Computed values

| Formula | Symmetry | System | Functional | Calculated band gap [eV] | measured |
|---|---|---|---|---|---|
| BaInTiNbO₆ | R3m | - | HSE06 | 0.87 | - |
| GeSe | Cmcm | - | r²SCAN+D4 | 0.00 | GeSe (Pnma): band gap 1.0 eV (single crystal, optical absorption) |
| Rb₂TiTe₅ | I4/mcm | - | HSE06 | 1.37 | - |
| KGeNbO₅ | Pna2₁ | start: r²SCAN | GW (G0W0@r²SCAN) | 5.84 | - |
| wurtzite InSb | - | - | HSE06 with spin-orbit coupling | 0.10 | InSb (sphalerite, F-43m): band gap 0.18 eV (at Γ) |
| LiCa₇Y₂BiS₄F₁₆ | I4mm | - | HSE06 | 0.91 | - |
| Sn20Te9S30Cl20 | P1 | - | HSE06 | 0.33 | - |
| Li₃Nb₄Ru₃RhGe₄ | P-43m | - | HSE06 | 0.94 | - |
| OsPS | P2₁/c | - | HSE06 | 1.68 | - |
| K₄ZnSeS₂ | P2₁ | - | HSE06 | 2.82 | - |
| Ba2Pt3O8 | R-3m | - | HSE06 | 2.04 | - |
| LiHf₄TiCo₅Sb₄Te₂ | P3m1 | - | r2SCAN | 0.20 | - |
| LiBeAlO₃ | R3m | - | HSE06 | 8.81 | - |
| Zn4Al2Te5 | I41/amd | - | r²SCAN+rVV10 | 0.00 | - |
| Li₂AgTaTe₄ | P2/m | - | HSE06 | 0.00 | - |
| ZnSiN₂ | I-42d | - | G0W0 with spin-orbit coupling | 5.13 | - |